DFT results

| Formula | Symmetry | Functional | Bulk modulus B_0 [GPa] | experiment |
|---|---|---|---|---|
| CdSe | #129 | MACE-MPA-0+D3(BJ) (machine-learned potential) | 19 | CdSe (P63mc): bulk modulus 53.2 GPa (ultrasonics) |
| CoFe2Mn | #44 | MEAM (force field) | 180 | - |
| ZnCdSiO4 | #74 | MACE-MPA-0 (machine-learned potential) | 159 | - |
| Al5In3Ga4As12 | P1 | PET-OMat-S (machine-learned potential) | 59 | - |
| GaInSe2 | #186 | SevenNet-l3i5+D3(BJ) (machine-learned potential) | 31 | - |
| AuCuSn2 | P-3m1 | PET-MAD-S 1.6 (machine-learned potential) | 83 | - |
| antiperovskite Ca3SnO | Pm-3m | TPSS | 56 | - |
| Na3K | #225 | PET-OMAD-S (machine-learned potential) | 6 | - |
| InGa2AlSb4 | P3m1 | DFT (PBEsol) | 48 | - |
| Li3Al2GaS6 | C2 | PBE+D3(BJ) | 29 | - |
| SnZrBa2O6 | #123 | SevenNet-0 (machine-learned potential) | 146 | - |
| Ga2AlPAs2 | Pm | GFN1-xTB (tight binding) | 57 | - |
| GeSi3 | #8 | DFT (r2SCAN) | 91 | - |
| Nb2Mn | P-3m1 | SevenNet-0 (machine-learned potential) | 151 | - |
| Se3S | #229 | AM05 | 82 | - |
| Zr3HfC4 | #221 | DFT (r2SCAN) | 235 | - |
| Ti2FeS2Se2 | #12 | DFT (PBEsol) | 118 | - |
| Mo2Nb | #164 | PET-OMAD-S (machine-learned potential) | 224 | - |
| PdNaKH4 | #119 | DFT (PBEsol) | 19 | - |
| TlLi3TeSe2 | #123 | PET-MAD-S 1.6 (machine-learned potential) | 33 | - |
| KRbNiO2 | Cmcm | SevenNet-0+D3(BJ) (machine-learned potential) | 29 | - |
| AgTh2 | #140 | PET-MAD-S 1.6 (machine-learned potential) | 72 | - |
| Os2P2NCl | #7 | PET-OMAD-S (machine-learned potential) | 199 | - |
| MgZn3Se4 | P-43m | PET-OMAD-S (machine-learned potential) | 57 | - |
| Pd2Au3 | C2/m | PET-OMat-S (machine-learned potential) | 150 | - |
| rhombohedral AlLaO3 | #167 | DFT (PBEsol) | 196 | bulk modulus 190 GPa |
| Sr6N2BiSb | Fm-3m | PET-OMAD-S (machine-learned potential) | 51 | - |
| AlGa2As3 | Cmc21 | DFT (PBEsol) | 71 | - |
| SiGe3 | #115 | PET-OMAD-S (machine-learned potential) | 70 | - |
| BaSrHfSnO6 | P2/m | SevenNet-0 (machine-learned potential) | 149 | - |
| SrCa3Mg8 | P3m1 | MACE-MPA-0 (machine-learned potential) | 29 | - |
| In4As2PSb | I-4 | PBE+D3(BJ) | 52 | - |